Simulation summary

When BiI (C2/m) is measured, the band gap is 0.17 eV (roughly, a direct gap, at 80 K, by angle-resolved photoemission, on a single crystal).
Q: What does GW (G0W0@r2SCAN) give for α-bismuth monoiodide?
A: The calculated largest spacing between adjacent energy levels near the Fermi level is 1.372 eV and the calculated gap between the highest occupied and lowest unoccupied levels is 1.372 eV.

Task: estimate the PBEsol+D3(BJ) result for Sn3K2Te5 (010) (space group C2/m) (d_slab = 9.0 Å) (remark: doubtful: it includes the strain energy of another functional's geometry).
Answer: E_surf 0.5 J/m^2